Calculated properties

With r2SCAN, we obtain for SiSSe (Pmm2, no. 25) a calculated lowest direct bandgap of 1.127 eV. Calculations on ScTiP2 (P4/mmm, no. 123) with PET-OMAD-S (machine-learned potential) yield a cell volume per atom of 16 Å³/atom. Calculations on Na4K2I5Cl (C2/m, no. 12) (+2.4% shear deformation between [010] and [001]) with HSE06 yield an electron effective mass of 0.32 mₑ. Calculations on NaAc2FeO6 (Fm-3m, no. 225) with PBEsol (remark: not the ground state) yield an enthalpy of formation of -2.5 eV per atom. Calculations on Hg3SeTe2 (Cc, no. 9) with PBEsol+D3(BJ) (remark: doubtful: it includes the strain energy of another functional's geometry) yield an enthalpy of formation of -0.1 eV per atom. Calculations on In7GaN5As3 (P3m1) with PET-OMat-S+D3(BJ) (machine-learned potential) yield an elastic constant C44 of 13.68 GPa, a ν (Hill average) of 0.374, a Vickers hardness H_V from an empirical formula of 3.537 GPa, a polycrystalline P-wave velocity of 4.303 km s⁻¹, an isotropic aggregate V_S of 1.932 km s⁻¹ and a Debye temperature (elastic) of 241.8 K. Calculations on CsRbNbCl4Br2 (I-4m2, no. 119) (uniaxial strain ∥ [001]: -3%) with SevenNet-l3i5 (machine-learned potential) yield a ΔE vs. the undeformed cell of 0.605 meV per atom and a uniaxial stress σ (positive in tension) of -0.183 GPa. In the lab, Ru (P63/mmc) shows a band gap of 0 eV (hexagonal, a metal, no gap). Calculations on Ru with HSEsol yield a calculated electronic band gap of 0.0 eV. In the lab, YTaO4 (P2/c) shows a volume of 12.25 Å³/atom (diffraction). With r2SCAN, we obtain for M'-YTaO4 (P2/c, no. 13) a cell volume per atom of 12 Å³/atom. With rVV10, we obtain for C2F3N (P21/c, no. 14) (at p = 1.5 GPa) a cell volume per atom of 13 Å³/atom. Calculations on Ag2HgSiSTe3 (Cm, no. 8) with r2SCAN (remark: without LO-TO splitting) yield a highest phonon wavenumber at q = 0 (without LO–TO splitting) of 521 1/cm. Calculations on TaPd9Ga2 (I4/mmm, no. 139) (ordering with I4/mmm symmetry, 67% of pairs unlike) with PBEsol yield a cell volume per atom of 15 Å³/atom. With HSE06+D3, we obtain for CH4N2Se (P21212) a calculated lowest direct bandgap of 4.383 eV. Calculations on RbTlSc2Te4 (P-6m2, no. 187) with WC (remark: doubtful: it includes the strain energy of another functional's geometry) yield an enthalpy of formation of -1.1 eV per atom. With PBEsol, we obtain for ZrNbSi2Bi2 (P4mm) (-1.2% uniaxial strain along [001]) a cell volume per atom of 20 Å³/atom. Calculations on Sr4Pd8Bi3Sb (Fmm2, no. 42) (biaxial ε_∥ = -3%, (010) plane) with r2SCAN yield a d_max from Sb to its first coordination shell of 2.721 Å and a lattice strain Δd/d_0 of the (010) planes of 3.041 %.